Computed values

Q: What does vdW-DF-cx give for Cd₃Pb₂STe₄ in R3m (on the lattice of Cd3Hg2STe4)?
A: The theoretical band gap is 0.6 eV.

Q: What does HSE06 hybrid DFT give for SrCa₂NSb in P4/mmm?
A: The theoretical band gap is 0.9 eV.

Task: estimate the r2SCAN+D3(BJ)-ATM result for KAgPtF6 in P312 (on the lattice of RbAgPtF6).
Answer: theoretical band gap 2.7 eV

Q: What does r2SCAN+D3(BJ) give for NiTe in R-3m (-2% uniaxial strain along [1-100])?
A: The theoretical band gap is 0.0 eV.

Q: What does DFT (PBEsol) give for La2TeS in R3m?
A: The theoretical band gap is 0.0 eV.

Task: estimate the HSE06+D3(BJ) result for BiSb3SSeTe4 in Cm.
Answer: theoretical band gap 0.9 eV

Q: What does HSE06 hybrid DFT give for hcp Sr in P6₃/mmc?
A: The theoretical band gap is 0.0 eV.
Experiment gives Sr (phase not stated) a band gap of 0 eV (metallic, no gap).

Task: estimate the r2SCAN meta-GGA result for CsIF in I4/mmm.
Answer: theoretical band gap 2.1 eV

Task: estimate the HISS result for V₄ZnCuC₂ in P-6m2.
Answer: theoretical band gap 0.0 eV

Q: What does HSE06 hybrid DFT give for CrB-type ScSi?
A: The theoretical band gap is 0.0 eV.
Experiment gives ScSi (Cmcm) a band gap of 0 eV (metallic, no gap).

Task: estimate the DFT-LDA result for wurtzite CdTe.
Answer: theoretical band gap 0.7 eV
When CdTe (P63mc) is measured, the band gap is 1.47 eV (film, UV-Vis absorption).

Task: estimate the HSE12s+SOC result for SrAuPtSi₂ in I-4m2.
Answer: theoretical band gap 0.0 eV